DFT results

* Nb5Si3B (P63/mcm): DFT-r2SCAN D_calc 6.99 g/cc, formation energy with respect to competing phases -16 meV per atom, E_coh 6.57 eV/atom, density of states at the Fermi level 0.46 per eV per atom
* Y3CoAl3Si2 (No. 189): DFT-PBE computed band gap 0.0 eV
* Mg3CrS4 (No. 221): DFT-r2SCAN heat of formation -1.5 eV/atom
* TiMoB4 (P6/mmm): DFT-r2SCAN D_calc 6.03 g/cc, formation energy with respect to competing phases 70 meV per atom, E_coh 6.54 eV/atom, density of states at the Fermi level 0.37 per eV per atom
* Zr2RuCu (Fm-3m): DFT-r2SCAN heat of formation -0.4 eV/atom
* Na2PtH6 (No. 225): DFT-r2SCAN atomic volume 11 Å^3/atom
* EuRh2H4 (No. 88): DFT-r2SCAN heat of formation -0.4 eV/atom
* PdF2 (No. 61): DFT-HSE06 atomic volume 15 Å^3/atom; vs experimental value: PdF2 (P42/mnm): volume = 13.64 Å³/atom (diffraction)
* rock-salt AgCl (No. 225): a fit to the RPA's screening (on r²SCAN's bands) screening parameter 1.36 Å⁻¹
* Sc2NiAl4Si3 (P-3m1): DFT-r2SCAN D_calc 3.17 g/cc, E_coh 4.55 eV/atom, density of states at the Fermi level 0.31 per eV per atom
* Na2ThGeSe4 (P2/m): r²SCAN+rVV10 magnetic moment 0.0 μ_B/atom
* Ba2BiOsO6 (No. 148): DFT-r2SCAN atomic volume 15 Å^3/atom